Simulation summary

r2SCAN run on Fe1 S5 Sm2 Sr1(112) (space group I4/mcm) finished: surface formation energy = 0.57 J/m^2
r²SCAN+U+rVV10 run on La1 Ni2 O6 Sb1 (space group P-1) finished: maximum local magnetic moment = 1.67 μ_B, magnetization = 0.00 T, ferromagnetic stabilization energy relative to the lowest competing magnetic order = -45 meV per magnetic atom
r2SCAN run on Cu3O2 (space group R-3m) finished: density = 5.89 g/cm³, ΔE vs. competing phases = 129 meV atom⁻¹, atomisation energy per atom = 3.96 eV per atom, density of states at the Fermi level = 0.19 per eV per atom
r2SCAN run on molybdenum diphosphide (MoP2) (space group Cmc2_1) finished: calculated energy band gap = 0.00 eV; vs experimental value: band gap = 0 eV (orthorhombic Cmc21, metallic, no gap)
r²SCAN+rVV10 run on Ag1 Cd2 Li9 (space group P-1) finished: incompressibility = 25 GPa
r2SCAN run on antiperovskite Ni3InN(111), no spin finished: surface formation energy = 1.47 J/m^2
r2SCAN run on Au1 Ca1 (space group Pm-3m) finished: heat of formation = -0.81 eV per atom
HSE06 run on double perovskite La2MgGeO6 finished: heat of formation = -2.95 eV per atom